formula & symmetry & system & experimental value & theory & remark & result \\
\hline
monoclinic GePb$_{2}$Te$_{3}$ & C2/m & cell parameters taken from GeSn$_{2}$Te$_{3}$ & - & PET-OMat-S (machine-learned potential) & without LO-TO splitting & ω$_{max}$(Γ) 144 1/cm \\
tetragonal CdSnGe$_{2}$As$_{4}$ & I$\bar{4}$ & - & - & vdW-DF3-opt1 & - & average DOS within approximately ±0.4 eV of the Fermi level 0.455 states/eV per atom \\
orthorhombic IrNiGeSi & Pmn2$_{1}$ & - & - & GGA-PBEsol & - & V/N 13.8 A^3/atom \\
beta-HfMo2O8 & C2/c & -3% uniaxial strain along [100] & - & PET-OMat-S (machine-learned potential) & - & V/N 13.4 A^3/atom \\
tetragonal germanium disulfide (GeS$_{2}$) & P4$_{2}$/nmc & - & GeS2 (phase not stated): band gap 3.4 eV & DD-RSH-CAM & - & calculated band gap 2.77 eV \\
chalcopyrite InGaAs$_{2}$ & - & - & - & rev-vdW-DF2 & doubtful: it includes the strain energy of another functional's geometry & heat of formation -0.22 eV atom⁻¹ \\
tetragonal MnCo$_{3}$Al$_{2}$ & P4/mmm & - & - & r²SCAN & - & average DOS within approximately ±0.4 eV of the Fermi level 0.579 states/eV per atom; spin polarization P close to the Fermi level 25.09 %; highest spin magnetic moment among all atomic sites 3.184 Bohr magnetons \\
orthorhombic MgHgTe$_{2}$ & Pmn2$_{1}$ & 2 GPa & - & HSE06 & - & longest Hg–neighbour distance in the first coordination sphere 2.809 Å; volumetric strain -4.564 % \\
KIF2 & P63/mmc & -1.5% biaxial strain in the (10-10) plane & - & r²SCAN & - & min. optical phonon freq. at Γ (imag. as negative) -36.14 1/cm \\
monoclinic B$_{5}$N$_{3}$P$_{2}$ & Cm & - & - & r²SCAN & - & length of lattice vector a 22.35 Å; cell parameter along the b axis 2.728 Å; unit cell dimension c 3.292 Å; volumetric mass density 2.623 g/cc; mean nearest-neighbour distance 1.559 Å; conventional unit cell angle β 94.54 deg \\
trigonal SnSi$_{3}$Ge$_{4}$ & P3m1 & 0.5 GPa & - & optB88-vdW & - & V/N 23.9 A^3/atom \\
aluminum nitride (AlN) & - & +1% uniaxial deformation along [0001] & unstrained AlN (P63mc): volume 10.43 Å³/atom (diffraction) & SCAN+rVV10 & - & V/N 10.4 A^3/atom \\
tetragonal La$_{2}$Mn$_{2}$O$_{3}$Se$_{2}$ & I4/mmm & - & - & r²SCAN & - & magnetic moment 0.00 μ_B/atom \\
Pb5S3Te2 & C2/m & - & - & SevenNet-l3i5 (machine-learned potential) & - & bulk modulus B 43 GPa \\
rhombohedral PdB$_{4}$ & R$\bar{3}$m & - & - & MACE-MPA-0 (machine-learned potential) & - & V/N 8.4 A^3/atom \\
Ga5Al3P5As3 & P3m1 & - & - & GGA-PBEsol & - & heat of formation -0.41 eV atom⁻¹ \\